According to LAK, RaAs2O6 (P-31m) has a volume of 14.3 Å³ per atom.

According to MACE-MPA-0+D3(BJ) (machine-learned potential), C3H5N3O8 (Cmc21) (at 2 GPa) (remark: doubtful: it relaxed to a cell whose proportions differ from the given one's by over 8%) has a volume of 9.9 Å³ per atom. Experimentally, C3H5N3O8 (Cmc21) at ambient pressure has a volume of 10.48 Å³/atom (293 K, diffraction).